| formula | symmetry | case | functional | remark | result | measured |
|---|---|---|---|---|---|---|
| MgCdZn4Te6 | No. 25 | - | PET-OMat-S+D3(BJ) (machine-learned potential) | - | volume 30.0 Å³ per atom | - |
| Hf2ZrAg | No. 123 | - | DFT-HSE06 | - | energy of formation -0.01 eV per atom | - |
| Sc2CuAgSn2S6 | Cm | -1% uniaxial strain along [100] | DFT-r2SCAN | - | longest distance from Cu to its first shell of neighbours 2.369 Å; mean transverse strain 0.176 % | - |
| YCu2As2 | No. 164 | - | LAK | - | density of states within about 0.2 eV of the Fermi level 0.465 states/eV per atom | - |
| SrZrAs2O8 | No. 12 | - | WC | - | theoretical band gap 3.32 eV | - |
| GaAl3N3As | No. 156 | -2.4% equibiaxial strain in (0001) | PET-OMAD-S (machine-learned potential) | - | lowest optical phonon at the zone centre (negative if imaginary) 78.47 cm⁻¹ | - |
| Ta3Ru2In3 | No. 189 | - | DFT-PBEsol | - | energy of formation -0.07 eV per atom | - |
| ZnCdGeSiAs4 | No. 82 | - | DFT (LDA) | - | energy of formation -0.06 eV per atom | - |
| LiCdPS4 | No. 82 | - | DFT-r2SCAN | - | energy of formation -0.78 eV per atom | - |
| Ru2Cu | No. 139 | - | DFT-HSE06 | - | theoretical band gap 0.00 eV | - |
| Cs6OS2 | No. 164 | - | r²SCAN+D3(BJ) | without LO-TO splitting | top optical phonon 248 cm⁻¹ | - |
| Al2S2Se | No. 12 | - | DFT (LDA) | - | energy of formation -1.04 eV per atom | - |
| NaAlSiO4 | No. 82 | - | vdW-DF-cx | - | volume 13.4 Å³ per atom | NaAlSiO4 (P32): volume = 13.44 Å³/atom (300 K, diffraction) |
| CaAgPO4 | No. 82 | - | AFQMC | - | cohesive energy 5.066 eV/atom | - |
| LaAlSi | P-6m2 | - | DFT-HSE06 | without LO-TO splitting | top optical phonon 426 cm⁻¹ | LaAlSi (body-centered tetragonal, LaPtGe-type, I41md): highest zone-centre phonon = 422 cm⁻¹ (single crystal, 300 K, polarized Raman spectroscopy) |
| MoIr | No. 123 | - | r²SCAN+SOC | - | density of states within about 0.2 eV of the Fermi level 0.476 states/eV per atom | - |
| In3GaSb4 | No. 215 | - | PET-MAD-S 1.6 (machine-learned potential) | - | lowest optical phonon at the zone centre (negative if imaginary) 43.95 cm⁻¹; mean lattice thermal conductivity at 300 K 12.11 W/(m K); mean lattice thermal conductivity at 300 K with a single isotope of each element 12.18 W/(m K) | - |
| Hf2ZrPtSe7Te | Pm | - | r²SCAN+D3(BJ) | - | volume 24.9 Å³ per atom | - |
| Nb2Ag | No. 139 | - | DFT-r2SCAN | - | energy of formation 0.13 eV per atom | - |
| K2Li2TiSe4 | No. 21 | - | DFT-PBEsol | - | bulk modulus 18 GPa | - |
| TiV2Ru | No. 216 | at 6 GPa | WC | - | density of states within about 0.2 eV of the Fermi level 1.115 states/eV per atom; mean Fermi velocity 3.884 10⁵ m/s | - |
| W2Nb2Si3Ge | No. 6 | - | DFT-HSE06 | doubtful: it includes the strain energy of another functional's geometry | energy of formation -0.17 eV per atom | - |
| In2Ga2PSbAs2 | No. 6 | - | DFT-HSE06 | - | energy of formation -0.32 eV per atom | - |
| PN | C2/m | - | DD-r²SCANH | - | theoretical band gap 3.03 eV | - |